First-principles data

Within GGA-PBEsol, HgY (space group Pm-3m, no. 221) (with the lattice vectors of YZn) is found to have a DOS within ~0.2 eV of E_F of 1.107 states/eV per atom, a mean magnitude of the group velocity on the Fermi surface of 3.553 10⁵ m/s, a polycrystalline shear modulus in the Voigt-Reuss-Hill approximation of 32.80 GPa, a Hill Young's modulus E_H of 90.40 GPa, a c11 of 142.7 GPa and a c12 of 113.6 GPa.
Ca2Ge (dicalcium germanide) (space group P63/mmc, no. 194) was studied in PBE+SOC, where its DOS within ~0.2 eV of E_F equals 0.086 states/eV per atom.
Na2MgHg (space group P63/mmc) was studied in RPBE, where its DOS within ~0.2 eV of E_F equals 0.505 states/eV per atom, its polycrystalline shear modulus in the Voigt-Reuss-Hill approximation equals 5.99 GPa, its Hill Young's modulus E_H equals 16.01 GPa, its c11 equals 26.90 GPa, its c12 equals 18.60 GPa and its c13 equals 8.93 GPa.
Within WC, InAlBi2 (space group P3m1) (remark: doubtful) is found to have a DOS within ~0.2 eV of E_F of 0.034 states/eV per atom.
When unstrained CrTe (NiAs type, P63/mmc) is measured, the ordered moment is 2.45 μB (for Cr). NiAs-type chromium(II) telluride (space group P63/mmc, no. 194) (strained +2.25% in shear between [11-20] and [0001]) was studied in DFT-LDA, where its DOS within ~0.2 eV of E_F equals 0.737 states/eV per atom, its mean magnitude of the group velocity on the Fermi surface equals 3.699 10⁵ m/s, its spin polarisation near the Fermi level equals 37.36 %, its maximum local spin moment equals 3.376 Bohr magnetons, its E_strain equals 1.789 meV/atom and its shear stress component equals 1.226 GPa.
Within revTPSS, AlAuK2I6 (space group P4/mmm, no. 123) (external pressure of 6 GPa) is found to have a DOS within ~0.2 eV of E_F of 0.088 states/eV per atom.
L21 InAg2La (biaxial ε_∥ = -1.5%, (110) plane) was studied in DFT-LDA, where its DOS within ~0.2 eV of E_F equals 0.424 states/eV per atom and its mean magnitude of the group velocity on the Fermi surface equals 5.946 10⁵ m/s.
AgHgN (space group P-6m2) was studied in DFT-LDA, where its DOS within ~0.2 eV of E_F equals 0.104 states/eV per atom.
Ti3NbSi2Ge2 (space group Pmmm, no. 47) (+1.5% [001] uniaxial strain, lateral dimensions fixed) was studied in DFT-LDA, where its DOS within ~0.2 eV of E_F equals 0.625 states/eV per atom, its E_strain equals 2.507 meV/atom and its uniaxial stress (tension positive) equals 3.663 GPa.
KBi2 (space group Fd-3m) (+3.6% biaxial strain in the (001) plane) was studied in rSCAN (remark: doubtful), where its DOS within ~0.2 eV of E_F equals 0.578 states/eV per atom.
Experiment gives unstrained CoBaSO (orthorhombic, BaZnSO type, Cmcm) an ordered moment of 2.75 μB (for Co, neutron powder diffraction). CoBaSO (space group Cmcm, no. 63) ((100)-plane biaxial strain: +2%, cell clamped out of plane) was studied in GGA-PBE, where its DOS within ~0.2 eV of E_F equals 0.509 states/eV per atom, its spin polarisation near the Fermi level equals -97.27 %, its maximum local spin moment equals 2.225 Bohr magnetons and its average in-plane normal stress (+ tensile, − compressive) equals 2.830 GPa.
A 2D sheet of VS2 (vanadium(IV) sulfide) (with the lattice vectors of WS2) was studied in WC, where its DOS within ~0.2 eV of E_F equals 0.499 states/eV per atom, its spin polarisation near the Fermi level equals -14.91 % and its maximum local spin moment equals 0.718 Bohr magnetons.
CrCuTe2 (space group P-4m2, no. 115) (+1% [100] uniaxial strain) was studied in DFT-LDA, where its DOS within ~0.2 eV of E_F equals 0.481 states/eV per atom, its spin polarisation near the Fermi level equals 99.74 % and its maximum local spin moment equals 3.531 Bohr magnetons.
AuO2 (space group Cmcm) (on the lattice of CuO2) was studied in PBE+D3(BJ), where its DOS within ~0.2 eV of E_F equals 0.518 states/eV per atom.
Within GGA-PBE, Al2GaScAs4 (space group P4/mmm, no. 123) is found to have a DOS within ~0.2 eV of E_F of 0.335 states/eV per atom.
hexagonal nickel monoselenide was studied in GGA-PBE, where its DOS within ~0.2 eV of E_F equals 0.601 states/eV per atom.
Within r²SCAN, Ag4S3 (space group R-3m, no. 166) (with the lattice vectors of Ag4Se3) is found to have a DOS within ~0.2 eV of E_F of 0.728 states/eV per atom.
Within GGA-PBEsol, In4Au (space group Ccce, no. 68) is found to have a DOS within ~0.2 eV of E_F of 0.379 states/eV per atom.
Within r2SCAN+rVV10, a 2D sheet of WNbTe4 is found to have a DOS within ~0.2 eV of E_F of 0.583 states/eV per atom.
TiS2 (space group P-3m1) was studied in PBE+D3(BJ), where its DOS within ~0.2 eV of E_F equals 0.179 states/eV per atom, its mean magnitude of the group velocity on the Fermi surface equals 3.311 10⁵ m/s, its polycrystalline shear modulus in the Voigt-Reuss-Hill approximation equals 36.73 GPa, its Hill Young's modulus E_H equals 87.78 GPa, its c11 equals 148.9 GPa and its c12 equals 29.17 GPa.
Within GGA-PBE, Sn3CGe2 (space group I-4m2, no. 119) (biaxial ε_∥ = +2.25%, (001) plane) is found to have a DOS within ~0.2 eV of E_F of 0.185 states/eV per atom, an E_strain of 7.113 meV/atom and an average in-plane normal stress (+ tensile, − compressive) of 2.003 GPa.
Ta2ZrN3 (space group P-3m1, no. 164) was studied in GGA-PBEsol, where its DOS within ~0.2 eV of E_F equals 0.362 states/eV per atom.
GaAu2BSi2 (space group P-6m2, no. 187) was studied in GGA-PBEsol, where its DOS within ~0.2 eV of E_F equals 0.236 states/eV per atom.
Within GGA-PBE, WNbO4 (space group Cmmm, no. 65) (-1.5% [100] uniaxial strain) is found to have a DOS within ~0.2 eV of E_F of 0.471 states/eV per atom.
PbSn3In4 (space group I-42m, no. 121) was studied in GGA-PBEsol, where its DOS within ~0.2 eV of E_F equals 0.523 states/eV per atom.
Within GGA-PBE, Al2Mg (space group Fd-3m, no. 227) ((001)-plane biaxial strain: +1.5%, cell clamped out of plane) is found to have a DOS within ~0.2 eV of E_F of 0.356 states/eV per atom, an E_strain of 3.447 meV/atom and an average in-plane normal stress (+ tensile, − compressive) of 1.911 GPa.
Within GGA-PBE, CrB-type SrSi (space group Cmcm) (-1.2% biaxial strain in the (100) plane) is found to have a DOS within ~0.2 eV of E_F of 0.370 states/eV per atom, an E_strain of 2.298 meV/atom and an average in-plane normal stress (+ tensile, − compressive) of -1.111 GPa.
Within GGA-PBE, LiNiO2 (lithium nickel dioxide) (space group P4/mmm, no. 123) is found to have a DOS within ~0.2 eV of E_F of 0.715 states/eV per atom, a mean magnitude of the group velocity on the Fermi surface of 3.419 10⁵ m/s, a spin polarisation near the Fermi level of -6.68 % and a maximum local spin moment of 0.094 Bohr magnetons.
Within RPBE, Cd4PtAuLi2 (space group R3m, no. 160) is found to have a DOS within ~0.2 eV of E_F of 0.286 states/eV per atom.
VC (vanadium(IV) carbide) (space group Fm-3m, no. 225) (with the lattice vectors of TiC) was studied in rev-vdW-DF2, where its DOS within ~0.2 eV of E_F equals 0.688 states/eV per atom and its mean magnitude of the group velocity on the Fermi surface equals 4.019 10⁵ m/s.
Within revPBE, Sn2PtPd (space group Pmn21, no. 31) (strained +4.5% in shear between [010] and [100]) is found to have a DOS within ~0.2 eV of E_F of 0.285 states/eV per atom, an E_strain of 8.944 meV/atom and a shear stress component of 3.025 GPa.
When FePd (P4/mmm) at ambient pressure is measured, the ordered moment is 3.01 μB (for Fe, extrapolated from room temperature to 0 K, by neutron diffraction). Within GGA-PBEsol, L10 iron palladium (external pressure of 2.5 GPa) is found to have a DOS within ~0.2 eV of E_F of 0.617 states/eV per atom, a mean magnitude of the group velocity on the Fermi surface of 4.742 10⁵ m/s, a spin polarisation near the Fermi level of -57.22 % and a maximum local spin moment of 2.852 Bohr magnetons.